First-principles data

When Rh<sub>2</sub>Te<sub>3</sub> [No. 167] is calculated with r²SCAN, the bulk modulus is 105 GPa. When AgMg<sub>3</sub>Cr<sub>8</sub>F<sub>48</sub> [No. 2] is calculated with r2SCAN+U+rVV10, the bulk modulus is 24 GPa. We ran r2SCAN+rVV10 on Mg3Nb6O11 [P-3m1] and found that its bulk modulus is 201 GPa. When Bi2MgTiO6 [P21/c] is calculated with r2SCAN+rVV10, the bulk modulus is 165 GPa. When CaB<sub>2</sub>C<sub>6</sub> [No. 38] is calculated with r2SCAN+rVV10, the bulk modulus is 144 GPa. When SrCu<sub>2</sub>Al<sub>3</sub> [No. 191] is calculated with r2SCAN+rVV10, the bulk modulus is 85 GPa. We ran r²SCAN on WNiB<sub>2</sub> [No. 62] and found that its bulk modulus is 326 GPa. We ran r²SCAN on SmNiIn [No. 189] and found that its bulk modulus is 88 GPa. When La2PdO4 [Cmce] is calculated with r²SCAN, the bulk modulus is 132 GPa. When VFe<sub>3</sub>Ni<sub>12</sub> [No. 123] is calculated with r²SCAN, the bulk modulus is 219 GPa. When In<sub>7</sub>V<sub>8</sub>SbO<sub>28</sub> [No. 5] is calculated with r2SCAN+U, the bulk modulus is 118 GPa. When melilite-type Sr<sub>2</sub>MgSi<sub>2</sub>O<sub>7</sub> is calculated with r²SCAN, the bulk modulus is 95 GPa. Measurements on Sr2MgSi2O7 (P-421m) find a bulk modulus of 107 GPa (high-pressure synchrotron X-ray diffraction). We ran r2SCAN+D4 on Zr<sub>2</sub>PI<sub>2</sub> [No. 164] and found that its bulk modulus is 35 GPa. When AgCdF6 [P-1] is calculated with r2SCAN+rVV10, the bulk modulus is 38 GPa. When HgPb<sub>26</sub> [No. 225] is calculated with r²SCAN, the bulk modulus is 43 GPa. When Li2Ti3O7 [P21/m] is calculated with r²SCAN, the bulk modulus is 103 GPa.